DFT results

At the DFT-PBEsol level, Ni3Pt2Co3 (space group P4mm, no. 99) shows a DOS within ~0.2 eV of EF of 1.163 states/eV per atom, a spin polarization P close to the Fermi level of -57.57 % and a largest local spin magnetic moment μ_spin of 1.765 Bohr magnetons.
At the DFT-PBE level, Al (space group Im-3m) shows a DOS within ~0.2 eV of EF of 0.426 states/eV per atom and a mean Fermi velocity ⟨vF⟩ of 15.79 10⁵ m/s.
At the DFT (LDA) level, BiVC2 (space group P63mc) (+1.2% biaxial strain in the (0001) plane) shows a volume per atom of 16.9 Å3/atom.
According to DFT-PBE, hexagonal diamond Si (space group P63/mmc) has a Voigt–Reuss–Hill shear modulus of 61.44 GPa, a Young's modulus E in the Hill approximation of 149.8 GPa, a single-crystal elastic constant C11 of 181.0 GPa, a single-crystal elastic constant C12 of 48.91 GPa and a single-crystal elastic constant C13 of 33.62 GPa. When Si (Fd-3m) is measured, the shear modulus is 66.2 GPa and the Young's modulus is 165 GPa (bulk).
According to DFT-PBE, NiZn2O3 (space group P-3m1, no. 164) (cell parameters taken from Mn2NiO3) has a single-crystal elastic constant C44 of 50.99 GPa, a largest local spin magnetic moment μ_spin of 1.535 Bohr magnetons, a Poisson's ratio (Hill) of 0.340, a polycrystalline P-wave velocity of 5.784 km s⁻¹, an isotropic aggregate VS of 2.850 km s⁻¹ and a θD^el of 438.6 K.
According to DFT-PBEsol, NbSiC2 (space group P63mc) has a formation energy per atom of 0.13 eV per atom.
According to DFT-PBEsol, a 2D sheet of WVS2Se2 has a formation energy per atom of -0.76 eV per atom.
At the MACE-MPA-0 (machine-learned potential) level, ZnMg7O8 (space group Cmmm, no. 65) shows a volume per atom of 9.7 Å3/atom.
According to DFT (r2SCAN), WHf2GeO8 (space group P2, no. 3) has a volume per atom of 13.8 Å3/atom.
According to AM05, GaInSc2O6 (space group R3, no. 146) (under uniaxial strain of +3% in the [1-100] direction) has an electron band mass of 0.44 mₑ.
According to PET-MAD-S 1.6 (machine-learned potential), SnZrPb2O6 (space group Fm-3m, no. 225) (at p = 7.5 GPa) has a volume per atom of 13.4 Å3/atom.
According to PET-OMat-S (machine-learned potential), a 2D sheet of BiSbIBr5 (+0.75% equibiaxial in-plane strain) has an E_strain of 0.332 meV per atom and a mean in-plane 2D stress (positive = tensile) of 0.119 N/m.
At the PET-OMat-S (machine-learned potential) level, Ti4GeSi (space group P-6m2, no. 187) (remark: without LO-TO splitting) shows a highest Γ-point phonon frequency of 339 cm^-1.
According to DFT (r2SCAN), aluminum orthoniobate (space group Pbcn, no. 60) ((001) in-plane biaxial strain of +2.4%, no out-of-plane cell relaxation) has a lowest ω_opt(Γ) (< 0 if imaginary) of -69.60 cm^-1, an ε∞ (isotropic average) of 5.074 and a static refractive index n(0) averaged over directions of 2.253.
According to DFT (r2SCAN), ScGe2TaO6 (space group Fm-3m) (at 3 GPa) (remark: doubtful) has a hole effective mass mh* harmonically averaged over directions of 1.564 mₑ.
At the DFT-PBEsol level, Sr2TiRuO6 (space group I4/m) (-0.8% biaxial strain in the (001) plane) shows a volume per atom of 11.7 Å3/atom.
At the GLLB-SC level, Ga2B3N3As2 (space group Cm, no. 8) shows a hole effective mass mh* harmonically averaged over directions of 0.280 mₑ.
At the DFT-PBE level, orthorhombic distrontium silicide shows a calculated minimum direct band gap of 0.376 eV.
At the GW (G0W0@PBE) level, 2H-CuAlO2 (space group P63/mmc) (-1.2% biaxial strain in the (0001) plane) shows a calculated minimum direct band gap of 3.423 eV.
According to SevenNet-0 (machine-learned potential), SnAlPr (space group I41md, no. 109) (ε_biax = -1.5% in the (001) plane) has a volume per atom of 25.9 Å3/atom.
At the DFT-PBEsol level, AlAg2Co (space group P3m1, no. 156) (at p = 5 GPa) shows a lattice constant a of 2.769 Å, a cell parameter along the c axis of 8.468 Å, a mass density of 8.906 g cm⁻³, a ⟨dNN⟩ of 2.535 Å, a shortest Co–neighbor distance in the first coordination shell of 2.381 Å and a maximum first-shell bond length around cobalt of 2.769 Å.
At the DFT-PBE level, CdCrSTe (space group P3m1, no. 156) (uniaxial strain ∥ [1-100]: +1%, transverse dimensions constant) shows a magnetic moment of 0.91 μB/atom.
According to rev-vdW-DF2, Sn2Ge2Se3Te (space group Pm, no. 6) ([010], [001] shear strain component = +1.12%) has a ⟨dNN⟩ of 2.686 Å, a shortest Te–neighbor distance in the first coordination shell of 2.770 Å and a maximum first-shell bond length around tellurium of 2.957 Å.
According to r²SCAN+D4, MgSe (space group F-43m) (on the lattice of MgS) has a Voigt–Reuss–Hill shear modulus of 10.48 GPa, a Young's modulus E in the Hill approximation of 30.26 GPa, a single-crystal elastic constant C11 of 95.64 GPa, a single-crystal elastic constant C12 of 87.80 GPa and a single-crystal elastic constant C44 of 19.73 GPa.
At the DFT (r2SCAN) level, YLaH6O6 (space group P-6, no. 174) shows a lattice constant a of 6.414 Å, a cell parameter along the c axis of 3.674 Å, a mass density of 4.184 g cm⁻³, a ⟨dNN⟩ of 1.184 Å, a shortest La–neighbor distance in the first coordination shell of 2.538 Å and a maximum first-shell bond length around lanthanum of 2.551 Å.
At the DFT (r2SCAN) level, SnSi2CGe2 (space group P3m1, no. 156) (uniaxial strain ∥ [0001]: -3%, transverse dimensions constant) shows a ⟨dNN⟩ of 2.194 Å, a shortest C–neighbor distance in the first coordination shell of 1.873 Å and a maximum first-shell bond length around carbon of 1.880 Å.
According to rev-vdW-DF2, WSnSe4 (space group P2/m, no. 10) (at p = 4 GPa) has a lattice constant a of 5.528 Å, a lattice parameter b of 3.506 Å, a cell parameter along the c axis of 6.845 Å, a mass density of 7.757 g cm⁻³ and a ⟨dNN⟩ of 2.560 Å.
At the PET-OMat-S (machine-learned potential) level, AuCuSn2 (space group Imm2) shows a bulk modulus B of 76 GPa.
According to DFT (LDA), MgPb3O4 (space group P4/mmm, no. 123) has a volume per atom of 15.9 Å3/atom.
At the GW (G0W0@PBEsol) level, α-MgLiP shows a calculated energy band gap of 2.36 eV. In the lab, it shows an optical gap of 2.43 eV (taken as a direct gap, at an unstated temperature).
According to DFT-PBEsol, Zn2SeTe (space group R3m) (-1% uniaxial strain along [0001]) has a mean strain normal to the load axis of 0.252 %.
At the DFT-PBEsol level, CuPt-ordered GaInSb2 (space group R3m, no. 160) (ε_biax = -1.5% in the (0001) plane) shows a lattice constant a of 4.400 Å, a cell parameter along the c axis of 22.13 Å, a mass density of 5.748 g cm⁻³, a ⟨dNN⟩ of 2.680 Å, a shortest In–neighbor distance in the first coordination shell of 2.758 Å and a maximum first-shell bond length around indium of 2.814 Å.